Calculated properties

formula  space group  case  method  remark  result  experiment
CsRbBr2F2  I4mm  at 3 GPa  r2SCAN  -  volumetric change -10.46 %  -
BeZn$_{3}$SeTe$_{3}$  Amm2  -  MACE-MPA-0 (machine-learned potential)  -  bulk modulus B 53 GPa  -
MgCu$_{2}$GeSeTe$_{3}$  Cm  -  r2SCAN50  -  calculated direct band gap 3.185 eV  -
Tl$_{4}$O$_{4}$ClFI$_{2}$  Fmm2  -  rVV10  -  E$_{form}$ -0.84 eV atom⁻¹  -
LaMn$_{2}$Si$_{2}$  I4/mmm  -  LDA  -  DOS within ~0.2 eV of E$_{F}$ 0.646 states/eV per atom; electron spin polarization in an energy window around E$_{F}$ -4.54 %; maximum atom-resolved spin moment 1.614 μ_B  ordered moment = 2.4 μB (for Mn, 2 K, neutron diffraction)
BaSrCuO$_{2}$Se  I4/mmm  -  LDA+U  -  DOS within ~0.4 eV of E$_{F}$ 0.341 states/eV per atom  -
Ba$_{4}$MgIn  P4/mmm  -  SevenNet-0 (machine-learned potential)  without LO-TO splitting  highest phonon wavenumber at q = 0 (without LO–TO splitting) 150 cm⁻¹  -
MnGaSn  I4mm  -  HSE06  not the ground state  maximum atom-resolved spin moment 3.690 μ_B  -
IrRhPt$_{10}$  I4/mmm  -  HSEsol  -  DOS within ~0.4 eV of E$_{F}$ 1.084 states/eV per atom  -
calcium peroxide  C2/c  -  PBEsol  -  volume 12.2 Å^3/atom  -
VZn$_{3}$Ga$_{3}$  R$\bar{3}$m  -  PBEsol  -  E$_{form}$ -0.13 eV atom⁻¹  -
chalcopyrite-type CuPN$_{2}$  -  -0.8% (110) biaxial strain  PBEsol  -  volume 9.4 Å^3/atom  -
BeMgSn2As4  I-42m  -  BEEF-vdW  -  volume 25.8 Å^3/atom  -
Zr3S3Se2Te  P3m1  -  r2SCAN  doubtful: it includes the strain energy of another functional's geometry  E$_{form}$ -1.59 eV atom⁻¹  -
open-framework Si (Si24)  Cmcm  +1.6% uniaxial strain along [010]  spline MEAM (force field)  -  E$_{strained}$ − E$_{unstrained}$ 1.486 meV atom⁻¹; axial stress under uniaxial loading (tensile positive) 1.177 GPa  -
MnPt$_{7}$  Fm$\bar{3}$m  -  r2SCAN  not the ground state; doubtful: two programs disagree under PBEsol  magnetic moment 0.80 μB/atom  -